First-principles data

Calculations on CsSb4O6I [P6/mmm] with optB86b-vdW yield a net moment of 0.00 μB per atom.

Experimentally, NaNO2 (Imm2) has a volume of 13.83 Å³/atom (diffraction). With r²SCAN+rVV10, we obtain for ferroelectric NaNO₂ a volume of 12.6 Å³ per atom.